Calculated properties

Task: estimate the DFT-HSE06 result for tetragonal TlSe in I4/mcm.
Answer: computed smallest direct gap 1.268 eV
Experimentally, it has a smallest direct gap of 0.99 eV (in the basal plane, polarised optical measurement).

Q: What does r²SCAN-L give for ScPd₆Pb₂ in P-62m, no. 189?
A: The density of states within about 0.2 eV of the Fermi level is 0.289 states/eV per atom.

Q: What does DFT-r2SCAN give for Ti3Pt2Ni in P21/m (remark: doubtful: it relaxed to a cell whose proportions differ from the given one's by over 8%; without LO-TO splitting)?
A: The top optical phonon is 285 cm⁻¹.

Q: What does SevenNet-l3i5 (machine-learned potential) give for CrAu4Mg3 in I4/mmm (remark: not the ground state; doubtful: it relaxed to a cell whose proportions differ from the given one's by over 8%)?
A: The elastic constant C44 is 32.44 GPa, the Poisson's ratio (Hill average) is 0.413, the longitudinal speed of sound in a polycrystal is 3.125 km/s, the transverse speed of sound in a polycrystal is 1.201 km/s and the elastic Debye temperature is 154.8 K.